DFT results

NiAs-type CrTe (space group P63/mmc) was studied in HSEsol, where its highest spin moment of any atom equals 3.992 μ_B. Experiment gives it an ordered moment of 2.45 μB (NiAs type, for Cr).
Na3GdBr6 (space group R3) (+1.5% uniaxial strain along [0001]) was studied in LDA, where its highest spin moment of any atom equals 6.900 μ_B.
ZnV<sub>3</sub>O<sub>7</sub> (space group R-3) was studied in r²SCAN, where its highest spin moment of any atom equals 0.940 μ_B.
Within r²SCAN, VWO<sub>5</sub> (space group Pmn2<sub>1</sub>) ((001) in-plane biaxial strain of +1.2%) is found to have a highest spin moment of any atom of 0.943 μ_B, an energy relative to the unstrained structure of 2.497 meV atom⁻¹ and a direction-averaged in-plane stress σ<sub>ip</sub> (positive for tension) of 2.846 GPa.
A sheet of CrCl3 (on the lattice of CrBr3) was studied in GGA-PBE, where its highest spin moment of any atom equals 2.734 μ_B.
MnS (space group R-3m) (+1.6% uniaxial strain along [0001]) was studied in WC, where its highest spin moment of any atom equals 4.112 μ_B, its energy relative to the unstrained structure equals 1.277 meV atom⁻¹ and its uniaxial stress (+ tensile, − compressive) equals 1.575 GPa. Experiment gives unstrained MnS (α, Fm-3m) an ordered moment of 5 μB (for Mn, 4.2 K).
Within GGA-PBE, KMnAs (space group P4/nmm) is found to have a highest spin moment of any atom of 4.303 μ_B. Measurements on it find an ordered moment of 4.03 μB (powder, for Mn, 14 K, neutron diffraction).
Within GGA-PBEsol, MgMnO<sub>3</sub> (space group Pm-3m) is found to have a highest spin moment of any atom of 2.548 μ_B. In the lab, MgMnO3 (R-3) shows an ordered moment of 2.527 μB (for Mn, 3 K, powder neutron diffraction).